DFT-LDA run on Ga3PSb2 (P3m1), +4.5% shear strain between [0001] and [11-20] (remark: without LO-TO splitting) finished: highest-frequency Γ mode without LO–TO splitting = 349 cm-1
DFT (PBEsol) run on Al3PAsSb (P3m1) (remark: without LO-TO splitting) finished: highest-frequency Γ mode without LO–TO splitting = 415 cm-1
PET-MAD-S 1.6 (machine-learned potential) run on TaMoPt4 (Pmmm, No. 47) (remark: without LO-TO splitting) finished: highest-frequency Γ mode without LO–TO splitting = 193 cm-1
r2SCAN meta-GGA run on TiCr5 (C2/m, No. 12) (remark: without LO-TO splitting) finished: highest-frequency Γ mode without LO–TO splitting = 364 cm-1
MACE-MPA-0 (machine-learned potential) run on CsRbLu2O4 (P-6m2, No. 187) (remark: without LO-TO splitting) finished: highest-frequency Γ mode without LO–TO splitting = 500 cm-1
r2SCAN meta-GGA run on ordered In0.5Al0.5N (R3m, No. 160), (10-10) biaxial strain, ε = +0.8% (remark: without LO-TO splitting) finished: highest-frequency Γ mode without LO–TO splitting = 722 cm-1
PET-OMat-S (machine-learned potential) run on TiMoN (P4/mmm, No. 123) (remark: without LO-TO splitting) finished: highest-frequency Γ mode without LO–TO splitting = 580 cm-1
DFT (PBEsol) run on MgGe3S2Se2 (R-3m, No. 166) (remark: without LO-TO splitting) finished: highest-frequency Γ mode without LO–TO splitting = 267 cm-1
r2SCAN meta-GGA run on ordered Mg0.25Zn0.75Se (P-43m, No. 215), lattice fixed to that of MgZn3S4 (remark: without LO-TO splitting) finished: highest-frequency Γ mode without LO–TO splitting = 375 cm-1
PET-OMat-S (machine-learned potential) run on D019 Fe3Sn, -1% [1-100] uniaxial strain (remark: without LO-TO splitting) finished: highest-frequency Γ mode without LO–TO splitting = 276 cm-1
DFT (PBEsol) run on ordered In0.8Al0.2As (I-4m2, No. 119), lattice fixed to that of In4AlP5 (remark: without LO-TO splitting) finished: highest-frequency Γ mode without LO–TO splitting = 380 cm-1
DFT (PBEsol) run on Li2O (Pnma), +2.4% biaxial strain in the (001) plane, other dimensions held (remark: without LO-TO splitting) finished: highest-frequency Γ mode without LO–TO splitting = 646 cm-1 [measured: unstrained Li2O (antifluorite, Fm-3m): highest zone-centre phonon = 520 cm⁻¹ (powder, Raman spectroscopy)]
r2SCAN meta-GGA run on NiAs-type SnCu (P6_3/mmc, No. 194), (0001) biaxial strain, ε = +2% (remark: without LO-TO splitting) finished: highest-frequency Γ mode without LO–TO splitting = 237 cm-1
HISS run on ordered Ba0.25Sr0.75O (Pm-3m, No. 221), (001) biaxial strain, ε = +2% (remark: without LO-TO splitting) finished: highest-frequency Γ mode without LO–TO splitting = 332 cm-1
r2SCAN meta-GGA run on Mg2Cd2HgSe5 (Imm2, No. 44) (remark: without LO-TO splitting) finished: highest-frequency Γ mode without LO–TO splitting = 291 cm-1
r2SCAN+D3(BJ) run on titanium tritelluride (Cmcm, No. 63) (remark: without LO-TO splitting) finished: highest-frequency Γ mode without LO–TO splitting = 259 cm-1
DFT (PBEsol) run on MgLa2GeO6 (R-3), at 15 GPa (remark: without LO-TO splitting) finished: highest-frequency Γ mode without LO–TO splitting = 797 cm-1
optPBE-vdW run on thionyl fluoride (P1, No. 1) (remark: without LO-TO splitting) finished: highest-frequency Γ mode without LO–TO splitting = 1216 cm-1
r2SCAN meta-GGA run on antiperovskite Sc3InN (remark: without LO-TO splitting) finished: highest-frequency Γ mode without LO–TO splitting = 476 cm-1
DFT (PBEsol) run on TaMoN2 (P321, No. 150) (remark: without LO-TO splitting) finished: highest-frequency Γ mode without LO–TO splitting = 674 cm-1
MACE-MPA-0+D3(BJ) (machine-learned potential) run on RbCaSbI6 (P312, No. 149) (remark: without LO-TO splitting) finished: highest-frequency Γ mode without LO–TO splitting = 184 cm-1
DFT (PBEsol) run on InAl3Ga2N6 (Cm), +1.5% biaxial strain in the (001) plane (remark: without LO-TO splitting) finished: highest-frequency Γ mode without LO–TO splitting = 713 cm-1
PET-MAD-S 1.6 (machine-learned potential) run on BaAuIn3 (I4mm, No. 107), (110) biaxial strain, ε = +2% (remark: without LO-TO splitting) finished: highest-frequency Γ mode without LO–TO splitting = 143 cm-1
Stillinger-Weber (force field) run on ordered HgSe0.2Te0.8 (I-4, No. 82) (remark: without LO-TO splitting) finished: highest-frequency Γ mode without LO–TO splitting = 200 cm-1